Calculations on Mg2Zn3SeS4 [I-4m2] with r2SCAN+rVV10 yield a formation energy per atom of -1.2 eV per atom. Calculations on Lu7Ni2Te2 [Imm2] with r2SCAN (remark: the magnetic order is undecided) yield a maximum magnetic moment on an individual atom of 0.03 μB, a magnetic polarization J of 0.02 T, an absolute spin polarisation at the Fermi level of 6 % and a magnetic energy difference ΔE = E_other − EFM (lowest-energy other order) of 0.0 meV per magnetic atom. With r2SCAN, we obtain for Cu2InGaSeS3 [P1] a formation energy per atom of -0.6 eV per atom. Calculations on GeV2O6 [P-1] with HSE06 (remark: the magnetic order is undecided) yield a magnetization M of 0.2 μB/atom. Calculations on Zr2TiN3 [Immm] with r2SCAN+rVV10 yield a volume of 11 Å³ per atom. With DD-r2SCANH with spin-orbit coupling, we obtain for Zn3SeS2 [P3m1] a calculated electronic band gap of 3.1 eV. With r2SCAN+rVV10, we obtain for La3SnSi [Cmmm] a magnetization M of 0.0 μB/atom. Experiment gives Rb6OBr4 (R-3c) a volume of 36.95 Å³/atom (diffraction). Calculations on Rb6OBr4 [R-3c] with r2SCAN yield a volume of 37 Å³ per atom. With r2SCAN, we obtain for LaNi [Cmcm] a magnetization M of 0.0 μB/atom. With r2SCAN, we obtain for Ni3Sn-type MoRh3 a formation energy per atom of -0.3 eV per atom. With r2SCAN+rVV10, we obtain for the (001) surface of stannite Cu2CdSnSe4 [I-42m] an E_ads of CO (this calculation's functional) of -0.73 eV. Calculations on Mg3Cu3Ga8 [Immm] with r2SCAN yield a shear modulus of 37 GPa and an elastic modulus of 95 GPa.